DFT results

With r2SCAN meta-GGA, we obtain for I5 La4 Os1 (C2/m) a magnetic moment of 0.00 μB per atom.
With r2SCAN meta-GGA, we obtain for Co1 H8 Ti2 (I4/mmm) an enthalpy of formation of -0.10 eV per atom.
Calculations on cubic strontium ferrate(IV) with r2SCAN meta-GGA yield a magnetic moment of 0.79 μB per atom. Measurements on it find a saturation moment per atom of 0.7 μB (in a saturating field, 4 K, pulsed-field magnetization along [111]).
With r2SCAN meta-GGA, we obtain for Ge1 Li1 Ni1 (Pnma) an enthalpy of formation of -0.37 eV per atom.